Calculated properties

When orthorhombic zinc silicon nitride in Pna2_1 is calculated with r2SCAN meta-GGA, the lattice thermal conductivity along a at 300 K by the Boltzmann equation in r2SCAN is 50.73 W/(m K), the lattice thermal conductivity along b at 300 K by the Boltzmann equation in r2SCAN is 52.18 W/(m K), the lattice thermal conductivity along c at 300 K by the Boltzmann equation in r2SCAN is 60.24 W/(m K), the free path beyond which half of the heat is carried at 300 K by the Boltzmann equation in r2SCAN is 701.4 nm, the mean lattice thermal conductivity with one isotope of each element at 300 K by the Boltzmann equation in r2SCAN is 56.23 W/(m K) and the share of the heat-carrying phonons' scattering that is by four-phonon collisions at 300 K by the Boltzmann equation in r2SCAN is 3.6 %.
When NaCaTi2W2Co4GeAs5 in Pm is calculated with r2SCAN meta-GGA, the lattice thermal conductivity along a at 300 K by the Boltzmann equation in r2SCAN is 10.14 W/(m K), the lattice thermal conductivity along b at 300 K by the Boltzmann equation in r2SCAN is 11.04 W/(m K), the lattice thermal conductivity along c at 300 K by the Boltzmann equation in r2SCAN is 2.33 W/(m K), the free path beyond which half of the heat is carried at 300 K by the Boltzmann equation in r2SCAN is 38.9 nm, the mean lattice thermal conductivity with one isotope of each element at 300 K by the Boltzmann equation in r2SCAN is 7.90 W/(m K) and the share of the heat-carrying phonons' scattering that is by four-phonon collisions at 300 K by the Boltzmann equation in r2SCAN is 3.7 %.
When Tl2Ca2Pb2Mg3Ge4S16 in I-42d is calculated with r2SCAN meta-GGA, the lattice thermal conductivity along a at 300 K by the Boltzmann equation in r2SCAN is 0.51 W/(m K), the lattice thermal conductivity along b at 300 K by the Boltzmann equation in r2SCAN is 0.51 W/(m K), the lattice thermal conductivity along c at 300 K by the Boltzmann equation in r2SCAN is 0.43 W/(m K), the free path beyond which half of the heat is carried at 300 K by the Boltzmann equation in r2SCAN is 19.9 nm, the mean lattice thermal conductivity with one isotope of each element at 300 K by the Boltzmann equation in r2SCAN is 0.49 W/(m K) and the share of the heat-carrying phonons' scattering that is by four-phonon collisions at 300 K by the Boltzmann equation in r2SCAN is 18.0 %.
We ran r2SCAN meta-GGA on Cs2PbGe in I4_1/a and found that its lattice thermal conductivity along a at 300 K by the Boltzmann equation in r2SCAN is 0.21 W/(m K), its lattice thermal conductivity along b at 300 K by the Boltzmann equation in r2SCAN is 0.21 W/(m K), its lattice thermal conductivity along c at 300 K by the Boltzmann equation in r2SCAN is 0.19 W/(m K), its free path beyond which half of the heat is carried at 300 K by the Boltzmann equation in r2SCAN is 14.9 nm, its mean lattice thermal conductivity with one isotope of each element at 300 K by the Boltzmann equation in r2SCAN is 0.20 W/(m K) and its share of the heat-carrying phonons' scattering that is by four-phonon collisions at 300 K by the Boltzmann equation in r2SCAN is 9.0 %.
We ran r2SCAN meta-GGA on BaLa4Si3O13 in P-6 and found that its lattice thermal conductivity along a at 300 K by the Boltzmann equation in r2SCAN is 2.15 W/(m K), its lattice thermal conductivity along b at 300 K by the Boltzmann equation in r2SCAN is 2.15 W/(m K), its lattice thermal conductivity along c at 300 K by the Boltzmann equation in r2SCAN is 1.83 W/(m K), its free path beyond which half of the heat is carried at 300 K by the Boltzmann equation in r2SCAN is 39.7 nm, its mean lattice thermal conductivity with one isotope of each element at 300 K by the Boltzmann equation in r2SCAN is 2.05 W/(m K) and its share of the heat-carrying phonons' scattering that is by four-phonon collisions at 300 K by the Boltzmann equation in r2SCAN is 10.9 %.
We ran r²SCAN+rVV10 on Ga3AsS3 in Cm and found that its lattice thermal conductivity along a at 300 K by the Boltzmann equation in r2SCAN is 11.17 W/(m K), its lattice thermal conductivity along b at 300 K by the Boltzmann equation in r2SCAN is 17.68 W/(m K), its lattice thermal conductivity along c at 300 K by the Boltzmann equation in r2SCAN is 8.62 W/(m K), its free path beyond which half of the heat is carried at 300 K by the Boltzmann equation in r2SCAN is 96.7 nm, its mean lattice thermal conductivity with one isotope of each element at 300 K by the Boltzmann equation in r2SCAN is 12.47 W/(m K) and its share of the heat-carrying phonons' scattering that is by four-phonon collisions at 300 K by the Boltzmann equation in r2SCAN is 13.0 %.
We ran r²SCAN+rVV10 on GaSi2Se in P3m1 and found that its lattice thermal conductivity along a at 300 K by the Boltzmann equation in r2SCAN is 32.63 W/(m K), its lattice thermal conductivity along b at 300 K by the Boltzmann equation in r2SCAN is 32.63 W/(m K), its lattice thermal conductivity along c at 300 K by the Boltzmann equation in r2SCAN is 0.93 W/(m K), its free path beyond which half of the heat is carried at 300 K by the Boltzmann equation in r2SCAN is 94.9 nm, its mean lattice thermal conductivity with one isotope of each element at 300 K by the Boltzmann equation in r2SCAN is 23.88 W/(m K) and its share of the heat-carrying phonons' scattering that is by four-phonon collisions at 300 K by the Boltzmann equation in r2SCAN is 6.8 %.
We ran r²SCAN+rVV10 on AuInSiTe4 in C2 and found that its lattice thermal conductivity along a at 300 K by the Boltzmann equation in r2SCAN is 0.73 W/(m K), its lattice thermal conductivity along b at 300 K by the Boltzmann equation in r2SCAN is 1.67 W/(m K), its lattice thermal conductivity along c at 300 K by the Boltzmann equation in r2SCAN is 0.94 W/(m K), its free path beyond which half of the heat is carried at 300 K by the Boltzmann equation in r2SCAN is 15.1 nm, its mean lattice thermal conductivity with one isotope of each element at 300 K by the Boltzmann equation in r2SCAN is 1.03 W/(m K) and its share of the heat-carrying phonons' scattering that is by four-phonon collisions at 300 K by the Boltzmann equation in r2SCAN is 15.1 %.
When HgZnTe2 in I-42d is calculated with r2SCAN meta-GGA, the lattice thermal conductivity along a at 300 K by the Boltzmann equation in r2SCAN is 1.03 W/(m K), the lattice thermal conductivity along b at 300 K by the Boltzmann equation in r2SCAN is 1.03 W/(m K), the lattice thermal conductivity along c at 300 K by the Boltzmann equation in r2SCAN is 1.14 W/(m K), the free path beyond which half of the heat is carried at 300 K by the Boltzmann equation in r2SCAN is 48.3 nm, the mean lattice thermal conductivity with one isotope of each element at 300 K by the Boltzmann equation in r2SCAN is 1.07 W/(m K) and the share of the heat-carrying phonons' scattering that is by four-phonon collisions at 300 K by the Boltzmann equation in r2SCAN is 29.3 %.
We ran r2SCAN meta-GGA on YBiO3 in R3c and found that its lattice thermal conductivity along a at 300 K by the Boltzmann equation in r2SCAN is 3.36 W/(m K), its lattice thermal conductivity along b at 300 K by the Boltzmann equation in r2SCAN is 3.36 W/(m K), its lattice thermal conductivity along c at 300 K by the Boltzmann equation in r2SCAN is 3.45 W/(m K), its free path beyond which half of the heat is carried at 300 K by the Boltzmann equation in r2SCAN is 35.2 nm, its mean lattice thermal conductivity with one isotope of each element at 300 K by the Boltzmann equation in r2SCAN is 3.39 W/(m K) and its share of the heat-carrying phonons' scattering that is by four-phonon collisions at 300 K by the Boltzmann equation in r2SCAN is 13.0 %.
We ran r2SCAN meta-GGA on MgCo2O4 in P4122 (remark: without scattering by spins) and found that its lattice thermal conductivity along a at 300 K by the Boltzmann equation in r2SCAN is 31.25 W/(m K), its lattice thermal conductivity along b at 300 K by the Boltzmann equation in r2SCAN is 31.25 W/(m K), its lattice thermal conductivity along c at 300 K by the Boltzmann equation in r2SCAN is 34.58 W/(m K), its mean lattice thermal conductivity with one isotope of each element at 300 K by the Boltzmann equation in r2SCAN is 32.57 W/(m K) and its lattice thermal conductivity in its best direction at 300 K by the Boltzmann equation in r2SCAN is 34.58 W/(m K).
We ran r2SCAN meta-GGA on tetragonal strontium molybdate and found that its lattice thermal conductivity along a at 300 K by the Boltzmann equation in r2SCAN is 3.89 W/(m K), its lattice thermal conductivity along b at 300 K by the Boltzmann equation in r2SCAN is 3.89 W/(m K), its lattice thermal conductivity along c at 300 K by the Boltzmann equation in r2SCAN is 3.32 W/(m K), its free path beyond which half of the heat is carried at 300 K by the Boltzmann equation in r2SCAN is 16.6 nm, its mean lattice thermal conductivity with one isotope of each element at 300 K by the Boltzmann equation in r2SCAN is 3.75 W/(m K) and its share of the heat-carrying phonons' scattering that is by four-phonon collisions at 300 K by the Boltzmann equation in r2SCAN is 7.7 %. As measured, it has a thermal conductivity of 4.2 W/(m K) (in the basal plane, 300 K) and a thermal conductivity of 4.2 W/(m K) (tetragonal, single crystal, along c, 300 K).
When GdLu3O6 in Pm is calculated with r2SCAN meta-GGA (remark: without scattering by spins), the lattice thermal conductivity along a at 300 K by the Boltzmann equation in r2SCAN is 4.42 W/(m K), the lattice thermal conductivity along b at 300 K by the Boltzmann equation in r2SCAN is 6.19 W/(m K), the lattice thermal conductivity along c at 300 K by the Boltzmann equation in r2SCAN is 4.41 W/(m K), the mean lattice thermal conductivity with one isotope of each element at 300 K by the Boltzmann equation in r2SCAN is 5.02 W/(m K) and the lattice thermal conductivity in its best direction at 300 K by the Boltzmann equation in r2SCAN is 6.19 W/(m K).
When 4H-tin disulfide is calculated with r²SCAN+rVV10, the lattice thermal conductivity along a at 300 K by the Boltzmann equation in r2SCAN is 15.90 W/(m K), the lattice thermal conductivity along b at 300 K by the Boltzmann equation in r2SCAN is 15.90 W/(m K), the lattice thermal conductivity along c at 300 K by the Boltzmann equation in r2SCAN is 1.85 W/(m K), the free path beyond which half of the heat is carried at 300 K by the Boltzmann equation in r2SCAN is 60.6 nm, the mean lattice thermal conductivity with one isotope of each element at 300 K by the Boltzmann equation in r2SCAN is 11.44 W/(m K) and the share of the heat-carrying phonons' scattering that is by four-phonon collisions at 300 K by the Boltzmann equation in r2SCAN is 4.4 %. When SnS2 (P-3m1) is measured, the thermal conductivity is 3.45 W/(m K) (nanostructure, 16 nm, in the basal plane, 295 K, microfabricated thermoelectric measurement platform).
When Pb7Bi4Se13 in C2/m is calculated with r²SCAN+rVV10, the lattice thermal conductivity along a at 300 K by the Boltzmann equation in r2SCAN is 0.63 W/(m K), the lattice thermal conductivity along b at 300 K by the Boltzmann equation in r2SCAN is 0.94 W/(m K), the lattice thermal conductivity along c at 300 K by the Boltzmann equation in r2SCAN is 0.37 W/(m K), the free path beyond which half of the heat is carried at 300 K by the Boltzmann equation in r2SCAN is 9.4 nm, the mean lattice thermal conductivity with one isotope of each element at 300 K by the Boltzmann equation in r2SCAN is 0.65 W/(m K) and the share of the heat-carrying phonons' scattering that is by four-phonon collisions at 300 K by the Boltzmann equation in r2SCAN is 12.1 %.
When BeGeN2 in Pmc2_1 is calculated with r2SCAN meta-GGA, the lattice thermal conductivity along a at 300 K by the Boltzmann equation in r2SCAN is 116.08 W/(m K), the lattice thermal conductivity along b at 300 K by the Boltzmann equation in r2SCAN is 56.17 W/(m K), the lattice thermal conductivity along c at 300 K by the Boltzmann equation in r2SCAN is 60.84 W/(m K), the free path beyond which half of the heat is carried at 300 K by the Boltzmann equation in r2SCAN is 184.4 nm, the mean lattice thermal conductivity with one isotope of each element at 300 K by the Boltzmann equation in r2SCAN is 101.27 W/(m K) and the share of the heat-carrying phonons' scattering that is by four-phonon collisions at 300 K by the Boltzmann equation in r2SCAN is 1.0 %.